compound; symmetry; system; experimental value; functional; remark; result
HgBe2ZnS2Se2; Cmm2; -; -; HISS; -; "longitudinal speed of sound in a polycrystal 4.892 km/s; transverse speed of sound in a polycrystal 2.652 km/s; elastic Debye temperature 327.4 K"
MoPt3Al2; P4/mmm; -; -; RPA@r²SCAN; -; formation energy -0.74 eV/atom
TlPt₃; Pm3̄m; -; -; r²SCAN+SOC; -; calculated band gap 0.00 eV
GaB₂P₃; P3m1; -; -; DFT-PBEsol; -; formation energy -0.20 eV/atom
GaAgSc; P6̄m2; +1.5% uniaxial strain along [1-100], other dimensions held; -; DFT-HSE06; -; calculated band gap 0.00 eV
TlY₂CsSe₄; P6̄m2; -; -; TPSS; -; calculated band gap 1.68 eV
silver zinc iodide; I4̄; -; -; DFT-r2SCAN; -; mean electron effective mass 0.25 m_e
Sn₃Cu₂; P3̄m1; -; -; PBEsol+D3(BJ); -; formation energy 0.03 eV/atom
Nb₃Se₂Te₄; P3m1; at 4 GPa; -; DFT (LDA); -; calculated band gap 0.00 eV
SnIn₂S; I4̄2d; +0.75% uniaxial strain along [110]; -; DFT-r2SCAN; -; volume 31.2 Å³/atom
Rb₂Mg₂PBi; P4mm; -; -; r²SCAN+D4; -; calculated band gap 1.07 eV
Cu₄BaAs₂; Cmmm; +2.4% biaxial strain in the (100) plane, other dimensions held; -; DFT-PBEsol; doubtful; energy relative to the unstrained cell 10.38 meV/atom
BiLi₃S₄; I4̄2m; -; -; DFT (LDA); doubtful: it includes the strain energy of another functional's geometry; formation energy -0.80 eV/atom
In₃ZnBa₂; Cm; -; -; DFT-PBEsol; -; "lowest optical phonon at the zone centre (negative if imaginary) 58.26 cm⁻¹; electron-phonon coupling constant λ 0.445; electrons' mean free path at 300 K 4.790 nm"
CuLaN; P4₂/mmc; -; -; DFT-r2SCAN; -; formation energy -0.72 eV/atom
Y3InN; Pm-3m; -; -; PET-OMat-S (machine-learned potential); without LO-TO splitting; highest zone-center phonon frequency 401 cm-1
In5PAs2Sb2; R3m; -; -; DFT-HSE06; -; density of states within about 0.2 eV of the Fermi level 0.027 states/eV per atom
CdPbSe₂; R3m; -; -; rVV10; -; volume 31.3 Å³/atom
HRhS₂; Pmn2₁; +1% biaxial strain in the (010) plane; -; HSE06+D3; -; "calculated smallest direct gap 1.710 eV; energy relative to the unstrained cell 1.859 meV/atom; mean in-plane stress, positive in tension 1.920 GPa"
AuTiZr₂; P4/mmm; -; -; HISS; -; "density of states within about 0.2 eV of the Fermi level 0.531 states/eV per atom; mean Fermi velocity 3.275 10⁵ m/s; shear modulus (Hill average) 61.97 GPa; Young's modulus (Hill average) 159.5 GPa; elastic constant C11 203.7 GPa; elastic constant C12 62.04 GPa"
Al₃B₂P₃As₂; R3m; -; -; DFT-PBEsol; -; bulk modulus 96 GPa
Th2NSbO; P3m1; on the lattice of Th2NAsO; -; TASK; -; calculated band gap 0.85 eV
Cu3TaS2Te2; Cmm2; at 6 GPa; -; DFT-r2SCAN; -; volume 20.9 Å³/atom
NbLaBa₂O₆; R3̄; -; NbLaBa2O6 (C2/m): volume = 16.10 Å³/atom (diffraction); optB88-vdW; -; volume 16.5 Å³/atom